KGaSSe [R3m] by rVV10 -> calculated direct band gap 0.918 eV
orthorhombic Bi2SiO5 [Cmc21], (100)-plane biaxial strain: -1.5% by revTPSS -> calculated direct band gap 3.041 eV
cesium scandium telluride (CsScTe2) [R-3m] by vdW-DF -> calculated direct band gap 1.404 eV
Cd4SSeTe2 [R3m], under biaxial strain of +1% in the (0001) plane, other dimensions fixed by GGA-PBEsol (remark: doubtful: the gap is so narrow that the bands may be crossed or inverted) -> calculated direct band gap 0.052 eV
BaYO2Cl [P4mm] by GGA-PBEsol -> calculated direct band gap 3.724 eV
B2AsSb [P-4m2], -2.25% uniaxial deformation along [001] by r²SCAN -> calculated direct band gap 0.800 eV
zinc-blende BeS [F-43m] by QSGW -> calculated direct band gap 7.857 eV
sodium barium arsenide (NaBaAs) [F-43m], same cell size and shape as NaBaSb by r²SCAN -> calculated direct band gap 1.407 eV
CdHgS2 [C2] by HSE12 -> calculated direct band gap 2.039 eV
3R-MoSSe [R3m], +1.5% biaxial strain in the (0001) plane, other dimensions held by rev-vdW-DF2 -> calculated direct band gap 1.454 eV
Ga2AlP2As [P3m1], (0001)-plane biaxial strain: +3.6% by HSE -> calculated direct band gap 1.653 eV
potassium thorium copper sulfide (K2ThCu2S4) [C2/m], (100)-plane biaxial strain: +0.5% by HSE -> calculated direct band gap 2.003 eV; vs measured: unstrained K2ThCu2S4 (C2/m): optical gap 2.17 eV (at an unstated temperature, by optical spectroscopy)
lead tin telluride (Pb4SnTe5) [R-3m], (0001)-plane biaxial strain: -3% by GGA-PBEsol (remark: doubtful: the gap is so narrow that the bands may be crossed or inverted) -> calculated direct band gap 0.388 eV; vs measured: Pb0.8Sn0.2Te (alloy, Fm-3m): band gap 0.21 eV (300 K, p-type, near-surface region, from extrapolation of capacitance curve, electrolyte capacitance-voltage)
Li3NbSe2Te2 [Cmm2] by HSE -> calculated direct band gap 2.827 eV
MgCd2S2Se [I-4m2] by r²SCAN -> calculated direct band gap 1.875 eV
LuScN2 [R3m] by r2SCAN+D3(BJ) -> calculated direct band gap 0.920 eV
potassium lithium tin telluride (K2Li2SnTe4) [Fmm2], under biaxial strain of +3.6% in the (001) plane, other dimensions fixed by r²SCAN -> calculated direct band gap 1.609 eV
platinum mercury fluoride (PtHgF6) [R-3] by HSE -> calculated direct band gap 3.856 eV
AlBP2 [R3m], at 1.5 GPa by optB88-vdW -> calculated direct band gap 1.505 eV
strontium calcium sulfide (Sr4CaS5) [I4/mmm] by GW (G0W0 from PBEsol) -> calculated direct band gap 3.987 eV
Hf3SiO8 [P-43m], same cell size and shape as Hf3GeO8 by DFT-LDA -> calculated direct band gap 4.209 eV
Ge3Si2C [I-4m2], under biaxial strain of +1% in the (001) plane, other dimensions fixed by HSE (remark: doubtful) -> calculated direct band gap 0.219 eV
Sr2Sb2O7 weberite, under biaxial strain of -2.4% in the (001) plane, other dimensions fixed by optB86b-vdW -> calculated direct band gap 2.465 eV
lithium aluminum telluride (LiAlTe2) [I4/mcm] by HSE -> calculated direct band gap 1.864 eV